Computed values

We ran vdW-DF3-opt1 on F4O4P3Sb (P1) (constrained to the SbAs3O4F4 lattice) and found that its calculated Eg (direct) is 3.374 eV. We ran r²SCAN on SrPt3In2 (P6/mmm) (remark: without LO-TO splitting) and found that its highest-frequency Γ mode without LO–TO splitting is 213 cm-1. We ran r2SCAN+SOC on RuB2 (ruthenium diboride) (Pmmn) and found that its average volume per atom is 9.0 Å^3/atom. Experiment gives it a volume of 8.97 Å³/atom (diffraction). We ran GGA-PBEsol on Cd2MgSTe2 (I-4m2) (remark: doubtful) and found that its total (electronic + ionic) dielectric constant is 10.0. When Cd3S4SeZn2 (R3m) ([11-20] axis strained uniaxially by -0.5%) is calculated with GGA-PBEsol, the average volume per atom is 23.0 Å^3/atom. We ran Stillinger-Weber (force field) on ZnHg3Se4 (R3m) (remark: without LO-TO splitting) and found that its highest-frequency Γ mode without LO–TO splitting is 311 cm-1. When GaAl4N2As3 (R3m) (+0.75% biaxial strain in the (0001) plane) is calculated with DFT-LDA, the average volume per atom is 17.3 Å^3/atom. When AlBa2Cd2GaZn4 (Amm2) is calculated with AM05, the density of states within about 0.2 eV of the Fermi energy is 0.489 states/eV per atom.